DFT results

ordered PbS₀.₄Se₀.₂Te₀.₄ (space group I4mm) ((110) in-plane biaxial strain of +3%, no out-of-plane cell relaxation) was studied in DFT (PBEsol) (remark: doubtful), where its hole effective mass m_h* harmonically averaged over directions equals 0.238 m_0. Within DFT (PBEsol), Ca₅P₈ (space group C2/m) ((001) in-plane biaxial strain of +2%) is found to have a hole effective mass m_h* harmonically averaged over directions of 0.635 m_0, an energy relative to the unstrained structure of 6.133 meV per atom and an average in-plane normal stress (+ tensile, − compressive) of 2.266 GPa. Within DFT (r2SCAN), lithium niobate-type MgTiO₃ (under uniaxial strain of +2.25% in the [11̄00] direction) is found to have a hole effective mass m_h* harmonically averaged over directions of 2.111 m_0, an energy relative to the unstrained structure of 3.938 meV per atom and a σ (uniaxial, tension positive) of 5.411 GPa. Within rMS-RPBEl, ordered CdPb₂Se₁.₅S₁.₅ (space group P1) (remark: doubtful) is found to have a hole effective mass m_h* harmonically averaged over directions of 0.333 m_0. Ca2Ti2SnO8 (space group C2/m) (-1.5% uniaxial strain along [001]) was studied in r²SCAN+D3(BJ)-ATM (remark: doubtful), where its hole effective mass m_h* harmonically averaged over directions equals 2.473 m_0. Within HSE06+D3, C7H6As2 (space group P21) (remark: doubtful) is found to have a hole effective mass m_h* harmonically averaged over directions of 2.738 m_0. Within rVV10, C₈H₉BrN₂O₃ (space group P1̄) (remark: doubtful) is found to have a hole effective mass m_h* harmonically averaged over directions of 5.902 m_0. Within DFT (PBEsol), CsNaBr2 (space group P4/nmm) (+1.5% biaxial strain in the (001) plane) (remark: doubtful) is found to have a hole effective mass m_h* harmonically averaged over directions of 1.334 m_0. Within GLLB-SC, HfGeSi₄N₈ (space group Pm) is found to have a hole effective mass m_h* harmonically averaged over directions of 1.518 m_0. Within TM, B8P6SbAs (space group Amm2) (-1.2% uniaxial strain along [001]) is found to have a hole effective mass m_h* harmonically averaged over directions of 0.299 m_0. Within DFT (r2SCAN), InGa3SbAs3 (space group P1) (remark: doubtful: the gap is so narrow that the bands may be inverted) is found to have a hole effective mass m_h* harmonically averaged over directions of 0.064 m_0. PF3 (space group Ama2) (+1.5% biaxial strain in the (100) plane) was studied in rev-vdW-DF2 (remark: doubtful), where its hole effective mass m_h* harmonically averaged over directions equals 6.963 m_0. K₅AuP₂ (space group R3̄m) was studied in DFT (r2SCAN) (remark: doubtful), where its hole effective mass m_h* harmonically averaged over directions equals 2.560 m_0. Within MS2, NaAlO₂ (space group P6₃/mmc) (remark: doubtful) is found to have a hole effective mass m_h* harmonically averaged over directions of 1.055 m_0. ordered In₀.₁₂₅Ga₀.₃₇₅Al₀.₅N (space group P3m1) (under uniaxial strain of +2.25% in the [0001] direction) was studied in DFT (r2SCAN), where its hole effective mass m_h* harmonically averaged over directions equals 0.773 m_0, its energy relative to the unstrained structure equals 6.327 meV per atom and its σ (uniaxial, tension positive) equals 8.008 GPa. Within DFT (r2SCAN), NaMg₃CdP₃ (space group Pmm2) is found to have a hole effective mass m_h* harmonically averaged over directions of 0.491 m_0. Within DFT (r2SCAN), SnSi3S8 (space group C2) (remark: doubtful) is found to have a hole effective mass m_h* harmonically averaged over directions of 0.988 m_0. LaTlSeTe (space group R3m) was studied in DFT (PBEsol), where its hole effective mass m_h* harmonically averaged over directions equals 0.284 m_0. Cd2BiPS6 (space group Cmc21) was studied in AK13 (remark: doubtful), where its hole effective mass m_h* harmonically averaged over directions equals 0.905 m_0. Within rev-vdW-DF2, ScGaCl₆ (space group C2) is found to have a hole effective mass m_h* harmonically averaged over directions of 1.629 m_0 and a median optical transition energy E_med of 8.020 eV. Within DFT (PBEsol), 2H delafossite CuGaO₂ (remark: doubtful) is found to have a hole effective mass m_h* harmonically averaged over directions of 3.374 m_0. Within DFT (r2SCAN), Cd₂GeTe₄ (space group I4̄2m) (remark: doubtful) is found to have a hole effective mass m_h* harmonically averaged over directions of 0.328 m_0. rhombohedral In₂O₃ (shear strain of +6.75% between the [11̄00] and [112̄0] directions) was studied in DFT (PBEsol) (remark: doubtful), where its hole effective mass m_h* harmonically averaged over directions equals 1.395 m_0. Within DFT (PBEsol), M-type LuTaO₄ ((100) in-plane biaxial strain of +1%) is found to have a hole effective mass m_h* harmonically averaged over directions of 1.734 m_0, an energy relative to the unstrained structure of 2.211 meV per atom and an average in-plane normal stress (+ tensile, − compressive) of 3.310 GPa. SO₂ (space group Aea2) (pressure: 1.5 GPa) was studied in DFT (LDA), where its hole effective mass m_h* harmonically averaged over directions equals 1.354 m_0. Within DFT (LDA), C₈H₁₂ (space group C2/c) (remark: doubtful) is found to have a hole effective mass m_h* harmonically averaged over directions of 4.828 m_0. Within HLE17, Bi₂ScS₄I (space group C2/m) (remark: doubtful) is found to have a hole effective mass m_h* harmonically averaged over directions of 0.608 m_0. C₂H₆Hg (space group P2₁/c) (pressure: 2 GPa) was studied in rVV10 (remark: doubtful), where its hole effective mass m_h* harmonically averaged over directions equals 1.607 m_0. 4H-ZnS (space group P6₃mc) (shear strain of +1.8% between the [0001] and [11̄00] directions) was studied in vdW-DF2, where its hole effective mass m_h* harmonically averaged over directions equals 0.381 m_0, its energy relative to the unstrained structure equals 0.571 meV per atom and its shear stress equals 0.462 GPa. In the lab, unstrained ZnS (phase not stated) shows a hole mass of 0.57 m_e (average weighted mass). orthorhombic SnSe (space group Pnma) was studied in LDA (VWN), where its hole effective mass m_h* harmonically averaged over directions equals 0.301 m_0. In the lab, it shows a hole mass of 0.2 m_e (orthorhombic Pnma (layered, black-phosphorus-like), Shubnikov-de Haas oscillations). Ag2MnF6 (space group C2/m) was studied in MGGAC (remark: doubtful), where its hole effective mass m_h* harmonically averaged over directions equals 4.617 m_0. Within TM, CSe2 (space group P42/mnm) (at 0.5 GPa) (remark: doubtful) is found to have a hole effective mass m_h* harmonically averaged over directions of 0.857 m_0.